{"formula": "GeSi₃C₄", "sg": "Pmn2₁, #31", "xc": "DFT-PBE", "volume [Å³ per atom]": 10.9}
{"formula": "dimagnesium silicide", "sg": "Cmmm, #65", "xc": "DFT-PBE", "net magnetic moment [μB per atom]": 0.00}
{"formula": "Ca₂Tb₃Si₃", "sg": "P6₃/mcm, #193", "case": "spin-paired calculation", "xc": "DFT-r2SCAN", "density [g/cm³]": 5.21, "states at Fermi level [per eV per atom]": 0.563}
{"formula": "BaMgTeSe", "sg": "P6₃mc, #186", "xc": "HSEsol", "formation energy [eV per atom]": -1.59}
{"formula": "NaCaUCl₆", "sg": "P3, #143", "xc": "r2SCAN+rVV10", "volume [Å³ per atom]": 23.0}
{"formula": "Nb₄Ni₃Os₉", "sg": "P4/mmm, #123", "xc": "DFT-r2SCAN", "density [g/cm³]": 16.48, "cohesive energy [eV/atom]": 7.19, "states at Fermi level [per eV per atom]": 0.82}
{"formula": "K2GeF6", "sg": "P63mc", "xc": "DFT-r2SCAN", "volume [Å³ per atom]": 14.5, "expt.": "K2GeF6 (P-3m1): volume = 14.13 Å³/atom (diffraction)"}
{"formula": "Cu₂Mg₂Se₂S", "sg": "R3m, #160", "xc": "HSEsol", "volume [Å³ per atom]": 18.9}
{"formula": "LuBi₂O₄F", "sg": "I-4m2, #119", "xc": "DFT-HSE06", "calculated band gap [eV]": 2.70}
{"formula": "NaHfI₅", "sg": "Cmmm, #65", "xc": "DFT-r2SCAN", "formation energy [eV per atom]": -1.01}
{"formula": "calcite-type chromium orthoborate", "xc": "PBEsol+U+V", "d share of the valence-band top by PBEsol+U+V [%]": 12, "mean U by linear response [eV]": 6.57, "mean V to the ligands by linear response [eV]": 1.02}
{"formula": "TaWFeB2", "sg": "Cmmm", "xc": "PBEsol with spin-orbit coupling, self-consistent", "self-consistent anisotropy constant K in PBEsol [MJ/m³]": 4.32, "self-consistent anisotropy energy per magnetic atom in PBEsol [meV]": 1.46}
{"formula": "rhodium(III) oxide hydroxide", "sg": "P2₁3, #198", "xc": "r2SCAN+rVV10", "formation energy [eV per atom]": -1.03}
{"formula": "Ca₃(CO₂)(SO₄)₃", "sg": "C222, #21", "xc": "DFT-r2SCAN", "calculated least direct gap [eV]": 6.59}
{"formula": "Sm₂MnReO₆", "sg": "P2₁/c, #14", "xc": "DFT-HSE06", "remark": "4f moments left out", "largest atomic moment [μB]": 4.18, "magnetisation [T]": 0.19, "lead of parallel spins over the best other order [meV per magnetic atom]": 11}
{"formula": "Pt2AgAu", "sg": "R-3m", "xc": "DFT-r2SCAN", "bulk modulus [GPa]": 195, "shear modulus [GPa]": 53, "Young's modulus [GPa]": 146}